First-principles data

| formula | space group | case | functional | remark | result | experiment |
|---|---|---|---|---|---|---|
| tetragonal Al4 Co1 Ni2 Pt1 | #139 | biaxially strained by -0.5% in the (001) plane | PBEsol | - | magnetic moment per atom 0.11 μB per atom | - |
| trigonal Hf1 N3 W1 Zr1 | #156 | - | PBEsol | - | average volume per atom 11.0 A^3/atom | - |
| cubic C4 Si1 Ta3 | #215 | +2% strain applied along the [001] axis | r²SCAN | - | average volume per atom 13.3 A^3/atom | - |
| rhombohedral Al1 As4 Ga5 P2 | #146 | pressure: 2 GPa | PBEsol | - | relative volume variation -2.493 % | - |
| rhombohedral In1 N2 Y1 | #166 | - | LDA | - | theoretical lowest direct band-gap energy E_dir 1.694 eV | - |
| S4 Sn1 Ti1 | - | freestanding sheet, biaxially strained in plane by +1.5% | MACE-MPA-0 (machine-learned potential) | without LO-TO splitting | highest phonon wavenumber at q = 0 (without LO–TO splitting) 290 cm-1 | - |
| tetragonal Ce3 O8 Zr1 | #123 | - | MACE-MPA-0+D3(BJ) (machine-learned potential) | - | Hill-averaged shear modulus GH 70.78 GPa; Young's modulus E in the Hill approximation 189.9 GPa; elastic modulus C11 280.9 GPa; elastic modulus C12 206.6 GPa; elastic modulus C13 107.5 GPa; elastic modulus C33 394.4 GPa | - |
| spinel Sn₃N₄ | - | pressure: 6 GPa | PET-MAD-S 1.6 (machine-learned potential) | - | average volume per atom 12.8 A^3/atom | - |
| LaTeCl | P63mc | - | PET-MAD-S 1.6+D3(BJ) (machine-learned potential) | - | formation enthalpy -2.26 eV/atom | - |
| monoclinic Cl1 Cr1 O1 | #13 | - | SCAN | - | orientationally averaged effective hole mass (harmonic average) 2.104 m_0; maximum site-projected spin moment 2.796 μ_B | - |
| monoclinic Na2 O3 Zn2 | #14 | biaxially strained by -2.4% in the (100) plane | r²SCAN | - | average electron effective mass 0.28 m_0 | - |
| rhombohedral Al2 O6 Pb1 Zr1 | #155 | - | MACE-MPA-0 (machine-learned potential) | - | average volume per atom 10.9 A^3/atom | - |
| ZnSiN2 | P-6m2 | - | PBE+D3(BJ) | without LO-TO splitting | highest phonon wavenumber at q = 0 (without LO–TO splitting) 720 cm-1 | - |
| WMoTe4 | - | sheet | LDA | - | orientationally averaged effective hole mass (harmonic average) 0.540 m_0 | - |
| Ti3CoNi4Si4 | Pm | - | PET-OMat-S (machine-learned potential) | - | formation enthalpy -0.71 eV/atom | - |
| orthorhombic O4 Ru1 Ta1 | #65 | - | LDA (VWN) | - | average DOS within approximately ±0.2 eV of the Fermi level 0.653 states/eV per atom; spin polarization near EF -39.75 %; maximum site-projected spin moment 0.525 μ_B | - |
| rhombohedral Ga1 In2 O6 Sc1 | #146 | biaxially strained by +1% in the (0001) plane | PBE | - | theoretical lowest direct band-gap energy E_dir 2.276 eV | - |
| hexagonal Al2 Hf1 Ni2 Zr1 | #189 | - | PBEsol | - | average volume per atom 15.4 A^3/atom | - |
| In2AlN3 | P3m1 | -1% biaxial strain in the (10-10) plane | PBEsol | - | theoretical bandgap 0.18 eV | - |
| hexagonal Ge1 Sn1 | #194 | pressure: 6 GPa | PBE | - | average volume per atom 22.5 A^3/atom | - |
| tetragonal In1 N4 Sc2 Y1 | #119 | -3% uniaxial deformation along [001], cell otherwise fixed | MACE-MPA-0 (machine-learned potential) | - | ΔE vs. the undeformed cell 12.17 meV/atom; uniaxial stress (tension positive) -10.81 GPa | - |
| zinc-blende GaSb | #216 | - | PET-OMAD-S (machine-learned potential) | - | average volume per atom 28.5 A^3/atom | - |
| orthorhombic Ag1 Al2 Cu1 | #25 | +3% strain applied along the [001] axis | r²SCAN | - | cell parameter a 2.829 Å; b 4.192 Å; cell length c 5.067 Å; calculated density 6.229 g/cm³; mean nearest-neighbour (NN) spacing 2.659 Å; minimum first-shell distance around Ag 2.701 Å | - |
| orthorhombic Nb1 O8 Ta1 Tl6 | #38 | - | PBE | - | theoretical lowest direct band-gap energy E_dir 1.174 eV | - |
| monoclinic Al2 Ga1 In1 Sb4 | #8 | - | LDA | - | theoretical lowest direct band-gap energy E_dir 0.469 eV | - |
| alpha-Mg₃Sb₂ | - | biaxially strained by -1% in the (112̄0) plane | r²SCAN | - | cell parameter a 4.542 Å; cell length c 7.171 Å; calculated density 4.065 g/cm³; mean nearest-neighbour (NN) spacing 2.864 Å; minimum first-shell distance around Sb 2.812 Å; longest Sb bond length in the first coordination shell 3.112 Å | unstrained Mg3Sb2 (P-3m1): density = 3.99 g/cm³; unstrained Mg3Sb2 (trigonal A-type La2O3 structure, P-3m1): a = 4.573, c = 7.229 Å (298 K) |
| orthorhombic Na2 Ni1 O2 | #71 | - | r²SCAN | doubtful: it includes the strain energy of another functional's geometry | relative energy E_rel (reference: Cmc21 structure) 6.31 meV/atom | - |
| orthorhombic B1 O4 P1 | #23 | -1.5% strain applied along the [100] axis | HSE06@PBE | - | theoretical bandgap 8.14 eV | - |
| tetragonal In1 Mg2 O2 Sb1 | #139 | pressure: 4 GPa | r²SCAN | - | average volume per atom 15.7 A^3/atom | - |
| TaNbW2S8 | P1 | -1% biaxial strain in the (100) plane | PBE+D3(BJ) | doubtful: it relaxed to a cell whose proportions differ from the given one's by over 8% | average volume per atom 17.8 A^3/atom | - |
| NaCl-type InP | - | - | GFN1-xTB (tight binding) | - | average volume per atom 20.1 A^3/atom | InP (F-43m): volume = 25.41 Å³/atom (diffraction) |
| Mo6SnAs | Pm-3 | - | revTPSS | - | average DOS within approximately ±0.2 eV of the Fermi level 0.590 states/eV per atom | - |